PBEsol run on β-niobium hemicarbide, -2% [112̄0] uniaxial strain finished: cell volume per atom = 13.6 Å³ per atom
r2SCAN run on rhombohedral lanthanum iron oxide, -2% [112̄0] uniaxial strain finished: a = 5.608 Å, cell length c = 13.52 Å, mass per unit volume = 6.657 g/cm³, ⟨dNN⟩ = 2.079 Å, shortest La nearest-neighbour distance = 2.394 Å, d_max from La to its first coordination shell = 2.915 Å; vs observed: unstrained LaFeO3 (orthorhombic perovskite, Pbnm setting, Pnma): density = 6.656 g/cm³ (X-ray density)
HSE06+D3 run on C₁₆H₄Cl₄N₄ in P1̄, #2, 1 GPa finished: cell volume per atom = 12.2 Å³ per atom; vs observed: C16H4Cl4N4 (P-1) at ambient pressure: volume = 12.89 Å³/atom (296 K, diffraction)
TASK run on Fe4GaAl5 in P4/mmm, spins alternating (110) planes finished: density of states N(E) averaged over approximately EF ± 0.4 eV = 0.529 states/eV per atom, maximum site-projected spin moment = 2.176 μB
AM05 run on RbLiHgTe2 in I-4m2 finished: cell volume per atom = 31.9 Å³ per atom
MACE-MPA-0 (machine-learned potential) run on Fe6PtPdMn2 in P4mm finished: bulk elastic modulus = 139 GPa
r2SCAN run on NbRhCo₄ in F4̄3m, #216, uudd state (remark: doubtful) finished: total energy relative to the calculation initialised with parallel magnetic moments = 274.8 meV per Co atom
RPA@PBEsol run on gupeiite (triiron silicide) (remark: doubtful: it includes the strain energy of another functional's geometry) finished: E_form = -0.24 eV atom⁻¹; vs observed: formation enthalpy = -103 kJ/mol, or -0.267 eV per atom (at 298 K, by metal solution calorimetry)
r2SCAN+D3(BJ) run on InSbS₃ in Cmc2₁, #36 finished: hole effective mass (harmonic mean over directions) = 0.555 m_e
PBEsol run on FePtNi₁₄ in Amm2, #38 finished: density of states N(E) averaged over approximately EF ± 0.4 eV = 1.436 states/eV per atom, degree of spin polarisation around EF = -60.39 %, Voigt–Reuss–Hill shear modulus = 101.1 GPa, Young's modulus (Voigt–Reuss–Hill average) = 264.7 GPa, maximum site-projected spin moment = 2.760 μB, νH = 0.309
PBEsol run on HgGeBi₂ in I4̄2d, #122, +0.8% [110] uniaxial strain finished: density of states N(E) averaged over approximately EF ± 0.2 eV = 0.188 states/eV per atom, strain energy = 0.260 meV/atom, uniaxial stress (tension positive) = 0.304 GPa
PBEsol run on BaAg2AlSe4 in I-42m finished: E_form = -0.83 eV atom⁻¹